Mg₆MnAs₂ in P-62m, #189, +1.5% strain applied along the [0001] axis; PBEsol+SOC; electronic density of states near the Fermi level (within about 0.2 eV) 0.617 states/eV per atom; largest on-site spin moment 3.408 μ_B; maximum absolute m_orb over all atomic sites 0.031 μ_B
Pb₃CdSe₄ in Amm2, #38; r²SCAN+rVV10; enthalpy of formation -0.59 eV atom⁻¹
Au₂Ag₆Bi in Immm, #71; HSE06; enthalpy of formation 0.01 eV atom⁻¹
Cu₆SnMoS₈ in F-43m, #216, under +5.4% shear between [110] and [001]; HSE06; average nearest-neighbor distance 2.295 angstrom; shortest bond length from Cu to its first coordination sphere 2.307 angstrom; first-shell Cu bond distance (max.) 2.346 angstrom
UCdO₄ in R-3m, #166, under biaxial strain of +3% in the (0001) plane; PBEsol; mean atomic volume 12.6 A^3/atom; vs experimental value: unstrained UCdO4 (Cmmm): volume 14.09 Å³/atom (diffraction)
Mg₂YSbO₆ in R3, #146; PBEsol; ε_s 12.0
Al₃Mo₁₃ in Amm2, #38; MACE-MPA-0 (machine-learned potential); enthalpy of formation -0.06 eV atom⁻¹
Hf₂PtNiGe₂ in R3m, #160; PBEsol; K_0 161 GPa